compound & symmetry & case & theory & remark & result & expt. \\
\hline
Mg2Ir2Al3 & C2/m, #12 & - & r²SCAN & - & field gradient Vzz (Ir) -22.6 ×10²¹ V/m²; field gradient's asymmetry (Ir) 0.36 & - \\
Lu5Ir4Ge10 & P4/mbm & - & r²SCAN & - & field gradient Vzz (Ir) -9.53 ×10²¹ V/m²; field gradient's asymmetry (Ir) 0.67; quadrupole coupling size (Ir) 188 MHz; highest NQR line (Ir) 101 MHz & - \\
Ti4VFe5 & P4/mmm, #123 & - & r²SCAN & - & log moment slope with log volume 3.46; hydrostatic bulk modulus 100 GPa & - \\
Ba2NiO4 & I4/mmm, #139 & - & r²SCAN & - & mean spins by Hirshfeld partitioning (Ni) 0.70 μB & - \\
WMo3Te2Se6 & P3m1, #156 & electrons as charge carriers & r2SCAN+SOC & The undoped crystal's own electrons and holes change the coefficient by 10 μV/K or more up to 10¹⁸ per cm³ at 600 K and up to 10¹⁹ at 900 K, and the second set's often at heavier doping and lower temperature too. Those values hang on the gap, and on giving electrons and holes the same relaxation time. r2SCAN usually makes a gap too narrow. HSE06 gives these bands a gap of 0.83 eV & highest power factor over relaxation time (300 K) 9.7 ×10¹⁰ W/(m K² s); highest power factor over relaxation time (600 K) 29 ×10¹⁰ W/(m K² s); highest power factor over relaxation time (900 K) 45 ×10¹⁰ W/(m K² s) & - \\
KVP2S7 & C2, #5 & - & r²SCAN & - & rms displacement at 298 K (K, a) 0.234 Å; rms displacement at 298 K (K, b) 0.336 Å; rms displacement at 298 K (K, c) 0.215 Å; rms displacement at 298 K (V, a) 0.109 Å; rms displacement at 298 K (V, b) 0.115 Å; rms displacement at 298 K (V, c) 0.136 Å & - \\
ordered Hg0.5Cd0.5Te & P-4m2, #115 & - & r2SCAN+rVV10 & - & field gradient Vzz (Hg) -0.26 ×10²¹ V/m²; field gradient's asymmetry (Hg) 0.00; quadrupole coupling size (Hg) 2.41 MHz; highest NQR line (Hg) 1.21 MHz & - \\
Zr4PtAu & P4/mcc, #124 & 197Au Mössbauer spectrum & r²SCAN & - & quadrupole splitting (Au) 0.51 mm/s; field gradient Vzz (Au) 4.79 ×10²¹ V/m²; field gradient's asymmetry (Au) 0.00 & - \\
Ba2InZrO6 & Fm-3m & - & r²SCAN & - & spin wave stiffness 1300 meV Å²; exchange stiffness 3.4 pJ/m & - \\
Sr2Ti2O5 & Cmmm, #65 & - & HSE & - & calculated band gap 0.70 eV & - \\
Li3Ca2YbPb3 & P-6m2, #187 & - & r²SCAN & - & states at Fermi level with spin-orbit coupling 0.66 per eV per atom & - \\
hafnium diphosphide & Pnma, #62 & - & r2SCAN+SOC & The undoped crystal's own electrons and holes change the coefficient by 10 μV/K or more up to 10²¹ per cm³ at 300 K, up to 10²¹ at 600 K and up to 10²¹ at 900 K, and the second set's often at heavier doping and lower temperature too. Those values, of which some even have their sign reversed, hang on the overlap, and on giving electrons and holes the same relaxation time. r2SCAN can close a real gap. HSE06 gives these bands no gap & undoped Seebeck coefficient (300 K) 1 μV/K & - \\
Pd3Cu2Au2 & C2/m, #12 & - & r²SCAN & - & field gradient Vzz (Au) -2.46 ×10²¹ V/m²; field gradient's asymmetry (Au) 0.29 & - \\
1L-MoO3/1L-Bi2Te3 & - & - & HSE06 with a spin-orbit shift & unreliable, as it has next to no gap & calculated lower sheet's gap 0.439 eV; calculated upper sheet's gap 3.037 eV & - \\
sulvanite Cu3VS4 & P-43m & on the r2SCAN structure & G0W0 and the Bethe-Salpeter equation, for the lowest exciton, which may be dark or indirect & estimated for the indirect exciton, with the direct one at 1.86 eV & calculated optical gap 1.59 eV & optical gap = 1.3 eV (at an unstated temperature, by infrared absorption) \\
BaMg3TiN4 & Cm, #8 & point defect Mg_Ti, in the growth that favours it most & r2SCAN with HSE06 band edges & further charges may be stable & formation energy with Fermi level in mid gap 0.85 eV & - \\
Cmc21 Bi2GeO5(110) on Pna21 BiInO3(100) & - & - & r2SCAN+rVV10 with HSE06 band edges & this method missed its lab check & conduction offset (film less substrate) -0.71 eV & - \\
high-temperature La2WO6 & - & point defect W_La, site 4b at 0.16 0.01 0.51, in the growth that favours it most & r2SCAN with HSE06 band edges & further charges may be stable & formation energy with Fermi level in mid gap -1.34 eV & - \\
AlN/Al0.75In0.25N heterojunction on a (0001) GaN substrate & - & - & HSE06+SOC & this method failed a lab check: barrier for holes & hole barrier from the first layer into the second -0.185 eV & - \\
La3ONS2 & C2/m, #12 & point defect O_S, site 4i at 0.21 0 0.16, in the growth that favours it most & r2SCAN with HSE06 band edges & - & formation energy with Fermi level in mid gap 0.87 eV & - \\
PbSb2Po4 & R-3m, #166 & - & r2SCAN+rVV10 & - & states at Fermi level with spin-orbit coupling 0.014 per eV per atom & - \\
NaVO2F2 & P21 & V on Na's site, in the growth that favours it most & r2SCAN with HSE06 band edges & further charges may be stable & formation energy with Fermi level at valence band top (charge +3) -6.63 eV; formation energy with Fermi level at valence band top (charge +2) -4.38 eV & - \\
K2Pt & Fm-3m & - & HSE06+SOC & The holes are so heavy that they may hop rather than move in bands, which the calculation assumes & undoped Seebeck coefficient with scattering by density of states (900 K) -968 μV/K & - \\
Cs2MnI2Br4 & I4/mmm, #139 & - & r2SCAN+SOC & - & magnetic anisotropy constant 1.14 MJ/m³; magnetic anisotropy energy 2.3 meV per magnetic atom & - \\
Ba3Sr3Ag2Au & P-62m, #189 & - & r²SCAN & - & quadrupole coupling size (Au) 39.1 MHz; highest NQR line (Au) 19.6 MHz & - \\
MgZr3Mn2 & P4/mmm, #123 & - & r2SCAN+SOC & - & magnetic anisotropy constant -0.0074 MJ/m³; magnetic anisotropy energy -0.0028 meV per magnetic atom & - \\
Ba3Zn3In2 & Cmcm & - & r²SCAN & - & magnetic moment 0.00 μB/atom & - \\
Ca2Bi2Se5 & P-3m1, #164 & hole-type charge carriers & HSE06+SOC & - & highest power factor over relaxation time (900 K) 9.9 ×10¹⁰ W/(m K² s) & - \\
NpPd2Ge2 & I4/mmm & - & r²SCAN & - & quadrupole coupling size (Ge) 26.6 MHz; highest NQR line (Ge) 4.44 MHz & - \\
RhIr2Ga3 & P4/mmm & 193Ir Mössbauer spectrum & r²SCAN & - & quadrupole splitting (Ir) -0.17 mm/s; field gradient Vzz (Ir) -1.08 ×10²¹ V/m²; field gradient's asymmetry (Ir) 0.00 & - \\
CaSb2Te4 & R-3m, #166 & hole-type charge carriers & HSE06+SOC & - & Seebeck coefficient at 300 K (doping 1e+21 per cm³) 18 μV/K & - \\
CeCo4B4-type HoRh4B4 & - & - & r²SCAN & - & lowest plasmon 17.88 eV & - \\